Calculations on Ti<sub>8</sub>Mn<sub>4</sub>Be<sub>3</sub>Os (space group Pm-3m) with PBE yield a D(E) averaged from about 0.4 eV below to about 0.4 eV above E<sub>F</sub> of 0.729 states/eV per atom, a G<sub>VRH</sub> of 56.57 GPa, an E<sub>VRH</sub> of 152.3 GPa, an energy of mixing ΔE<sub>mix</sub> (reference states: Ti<sub>2</sub>MnOs and Ti<sub>2</sub>MnBe, both in space group Fm-3m) of 14.33 meV atom⁻¹, a polycrystalline Poisson's ratio ν (Hill average) of 0.346 and a polycrystalline longitudinal elastic wave velocity v<sub>l</sub> of 6.144 km/s. Calculations on Hf<sub>4</sub>CN (space group Cmmm) with PET-OMat-S (machine-learned potential) yield a ΔE<sub>f</sub> of -0.98 eV per atom. With PBEsol, we obtain for TaMoGe2Si2 (space group Amm2) a D(E) averaged from about 0.4 eV below to about 0.4 eV above E<sub>F</sub> of 0.306 states/eV per atom. With PBEsol, we obtain for a neutral Hf-site vacancy (VHf) (site 2 of 3) in Hf<sub>2</sub>CN (space group C2/m) (supercell size: 24 atoms, reference: pure elements) (remark: doubtful: it includes the strain energy of another functional's geometry) a formation enthalpy of 6.74 eV. Calculations on a (10-10) slab of Rb<sub>2</sub>SnF<sub>6</sub> (space group P-3m1) (thickness t = 5.4 Å) with CHGNet 0.3.0+D3(BJ) (machine-learned potential) yield a surface energy of 0.28 J m⁻². Calculations on RuCoAl2 (space group P21) with LDA yield an a-axis lattice constant of 4.645 angstrom, a length of lattice vector b of 4.618 angstrom, a unit cell dimension c of 4.657 angstrom, a density of 7.113 g/cm^3, a nearest-neighbor distance averaged over all atoms of 2.382 angstrom and a conventional unit cell angle β of 90.45 °. Calculations on neutral Ge on the Si site (GeSi) in Ge<sub>5</sub>Si (space group P3m1) (24-atom host supercell) with AM05 yield a theoretical E<sub>LUMO</sub> − E<sub>HOMO</sub> of 0.167 eV. Calculations on a (010) slab of NiSi (space group Pmmn) (thickness t = 6.6 Å) with PBEsol yield a vacuum work function of 4.87 eV. Experimentally, NiSi (Pnma) has a work function of 4.7 eV. Calculations on a (001) slab of Ta<sub>2</sub>NbGe<sub>4</sub>Si<sub>2</sub> (space group C222) (thickness t = 6.7 Å) with PBEsol yield a vacuum work function of 4.28 eV. With r2SCAN, we obtain for Hf3ZrO4S2Te2 (space group P1) (remark: doubtful: it includes the strain energy of another functional's geometry) an energy of mixing ΔE<sub>mix</sub> (reference states: Zr<sub>2</sub>O<sub>2</sub>STe and Hf<sub>2</sub>O<sub>2</sub>STe, both in space group P21) of 0.080 meV atom⁻¹. Calculations on a Co substitutional on Pt (CoPt) in Ti<sub>2</sub>Pt<sub>2</sub>SiGe (space group P-4m2) (1 out of 8) with PBEsol (remark: doubtful) yield a total magnetic moment per cell of 0.426 μB and a maximum local spin moment of 0.049 μB. Calculations on a neutral Si-on-Ge antisite in W2GeSi3 (space group P2/m) (24-atom cell, from the pure elements) with WC (remark: doubtful: it includes the strain energy of another functional's geometry) yield a formation enthalpy of -0.76 eV. Calculations on Fe<sub>2</sub>Pt<sub>3</sub>Ni<sub>3</sub> (space group P4mm) with MACE-MPA-0 (machine-learned potential) yield a bulk elastic modulus of 224 GPa. Calculations on Lu substituting for Be in BeS2 (space group Cccm) (under +4.5% of biaxial strain in the (001) plane, 12.5% Lu) with PBEsol+D3 (remark: doubtful) yield a total magnetic moment per cell of 0.310 μB and a maximum local spin moment of 0.022 μB. With optB88-vdW, we obtain for a Zr substitutional on Ti (ZrTi) (site 1 of 2) in LiTi<sub>3</sub>S<sub>6</sub> (space group P-3m1) (1 out of 12) (remark: doubtful: it includes the strain energy of another functional's geometry) a ΔE<sub>sub</sub> of -0.49 eV. Calculations on a neutral S-site vacancy (VS) (site 1 of 3) in WMoS<sub>3</sub>Te (space group P3m1) (supercell size: 24 atoms, reference: pure elements) with LDA (remark: doubtful: it includes the strain energy of another functional's geometry) yield a formation enthalpy of 4.05 eV. With r2SCAN, we obtain for Ba<sub>2</sub>H<sub>6</sub>CoO<sub>6</sub> (space group P2<sub>1</sub>/c) a maximum local spin moment of 2.527 μB. With LDA, we obtain for a sheet of beta-GaS (space group P63/mmc) (3 layers) a theoretical bandgap of 1.72 eV. Experiment gives GaS (hexagonal layered, P63/mmc) an optical gap of 3.02 eV (few layers, film, 2 layers, UV-visible absorption spectroscopy). Calculations on a Sb substitutional on Sn (SbSn) in SnSi<sub>3</sub> (space group P3m1) (1 out of 9) with LDA (remark: doubtful) yield a total magnetic moment per cell of 0.000 μB and a maximum local spin moment of 0.000 μB. Calculations on Tl<sub>3</sub>AsSeS<sub>2</sub> (space group Cm) with PET-OMAD-S (machine-learned potential) (remark: doubtful: the cell and its end members may not have kept one structure) yield an energy of mixing ΔE<sub>mix</sub> (reference states: Tl<sub>3</sub>AsSe<sub>3</sub> and Tl<sub>3</sub>AsS<sub>3</sub>, both in space group R3m) of -1.118 meV atom⁻¹. With MACE-MPA-0 (machine-learned potential), we obtain for a neutral La-site vacancy (VLa) in a sheet of LaTe<sub>3</sub> (Te-rich case, periodic cell with 32 atoms) a formation enthalpy of 1.37 eV. Calculations on Al<sub>5</sub>PAs<sub>4</sub> (space group R3m) with PBE+D3(BJ) yield a theoretical bandgap of 1.52 eV. Calculations on a (001) slab of Li<sub>4</sub>PH (space group I4<sub>1</sub>/a) (thickness t = 6.0 Å) with WC (remark: doubtful: it includes the strain energy of another functional's geometry) yield a surface energy of 0.72 J m⁻². Calculations on a N substitutional on O (NO) (site 3 of 4) in WMoO<sub>6</sub> (space group Cmm2) (N doping level: 4.17%) with r2SCAN0 yield a theoretical E<sub>LUMO</sub> − E<sub>HOMO</sub> of 2.404 eV, a total magnetic moment per cell of 1 μB and a maximum local spin moment of 0.605 μB. Calculations on a C substitutional on N (CN) (site 6 of 8) in InGa<sub>6</sub>AlN<sub>8</sub> (space group Pm) (C doping level: 12.5%) with PBEsol (remark: doubtful) yield a total magnetic moment per cell of 0.188 μB and a maximum local spin moment of 0.085 μB. Calculations on the (001) surface of rock-salt ZnO (space group Fm-3m) (10.7 Å film) with PBEsol yield a nearest-neighbor distance averaged over all atoms of 2.122 angstrom, a vertical distance between the film's topmost and bottommost nuclei of 8.573 angstrom and a shortest interatomic distance of 2.105 angstrom. Calculations on a (10-10) slab of WP (space group P6<sub>3</sub>mc) (thickness t = 7.8 Å) with PBEsol yield a theoretical bandgap of 0.00 eV. In the lab, bulk WP (B31, Pnma) shows a band gap of 0 eV (a metal, no gap). With PBEsol, we obtain for a (11-20) slab of KBrF<sub>6</sub> (space group R-3) (thickness t = 11.3 Å) an IP of 8.53 eV. With HSE06@PBE, we obtain for Ba<sub>2</sub>AgSb (space group Fm-3m) a theoretical bandgap of 0.53 eV. With vdW-DF2, we obtain for a (11-20) slab of ZnGeN<sub>2</sub> (space group R3m) (thickness t = 8.1 Å) a CBM depth below vacuum of 5.42 eV. Calculations on Pt3Te2Se4 (space group C2/m) with PBE+D3(BJ) yield a density of 9.958 g/cm^3, a nearest-neighbor distance averaged over all atoms of 2.573 angstrom, an a-axis lattice constant of 6.703 angstrom, a length of lattice vector b of 11.61 angstrom, a unit cell dimension c of 4.957 angstrom and a conventional unit cell angle β of 91.03 °. Calculations on TiMo<sub>3</sub>Ge<sub>8</sub> (space group Pm) with PW91 yield a theoretical bandgap of 0.00 eV.